Simulation summary

GaAlS3 (R-3c) by r²SCAN => calculated minimum direct band gap 2.083 eV
ordered Hf₀.₅Zr₀.₅O₂ (R-3m, #166) by GGA-PBE => calculated minimum direct band gap 3.838 eV
B3 aluminum phosphide, biaxial ε_∥ = -2%, (001) plane by HSE06@PBE => calculated minimum direct band gap 4.261 eV; vs observed: unstrained AlP (zincblende, F-43m): smallest direct gap 3.63 eV (4 K, optical)
SrIn₂TiO₆ (R32, #155) by BLYP => calculated minimum direct band gap 1.617 eV
MgZnSn2O6 (R3), +2% biaxial strain in the (0001) plane, other dimensions held by PBE+D3 => calculated minimum direct band gap 1.534 eV
ordered Mg₀.₅Cd₀.₅Se (P6₃mc, #186) by HSE06@PBE => calculated minimum direct band gap 2.070 eV
3C-silicon carbide (F-43m, #216) by GW (G₀W₀@PBE) => calculated minimum direct band gap 5.611 eV; vs observed: smallest direct gap 6.0 eV (3C, 298 K)
Al₂B₄N₅P (P3m1, #156) by LDA => calculated minimum direct band gap 0.641 eV
PbSiC2 (P63mc) by PBE+D3 => calculated minimum direct band gap 1.377 eV
wurtzite lithium chloride by HSE06@PBE => calculated minimum direct band gap 7.181 eV; vs observed: LiCl (rock-salt, Fm-3m): band gap 9.5 eV (approximate)
wurtzite gallium phosphide (P6₃mc, #186) by HSE06 => calculated minimum direct band gap 1.982 eV; vs observed: GaP (P63mc): band gap 2.19 eV (nanostructure, film, 10 K, photoluminescence excitation)
GaS (R3m) by PBE+D3(BJ) => calculated minimum direct band gap 1.631 eV; vs observed: GaS (P63/mmc): smallest direct gap 2.92 eV (modulated reflectance at room temperature)
zirconium germanate (I-4m2, #119) by HSE06@PBE => calculated minimum direct band gap 5.092 eV
ordered Ge₀.₅Si₀.₅O₂ (Cmmm, #65), at p = 2 GPa by HSE06@PBE => calculated minimum direct band gap 4.745 eV
ordered MoSe₀.₅Te₁.₅ (P3m1, #156), at p = 1 GPa by LDA => calculated minimum direct band gap 0.882 eV
half-Heusler niobium iron antimonide by PBE0 => calculated minimum direct band gap 2.758 eV
GaAl2Sb3 (P3m1), +2.4% uniaxial strain along [0001], other dimensions held by GW (G₀W₀@PBE) => calculated minimum direct band gap 0.742 eV
SnO2 (P3221) by HSEsol => calculated minimum direct band gap 3.255 eV; vs observed: SnO2 (P42/mnm): band gap 3.6 eV (0 K)
LaYSc2O6 (P-3m1) by LDA => calculated minimum direct band gap 3.223 eV
PbFCl-type BaFBr by LDA => calculated minimum direct band gap 4.569 eV; vs observed: band gap 8.3 eV (excitation spectrum threshold)
β-quartz germanium dioxide by GGA-PBEsol => calculated minimum direct band gap 3.000 eV; vs observed: GeO2 (rutile, P42/mnm): band gap 4.68 eV (10 K, optical absorption)
Pb₂TiSnO₆ (I4mm, #107), biaxial ε_∥ = -0.8%, (001) plane by LDA => calculated minimum direct band gap 2.451 eV
BiSbTe3 (Cc) by GLLB-SC => calculated minimum direct band gap 0.934 eV
Pb₃ZrTi₂O₉ (Pm, #6) by HSE06 => calculated minimum direct band gap 3.664 eV